Computed values

[SOGGA11] AlCuNi2 (P4/mmm): formation enthalpy = -0.38 eV atom⁻¹ [expt.: AlCuNi2 (alloy, Pm-3m): formation enthalpy -155.6 kJ/mol (high-temperature direct reaction calorimetry)]
[DFT-LDA] NiSbZr2 (Amm2): formation enthalpy = -0.59 eV atom⁻¹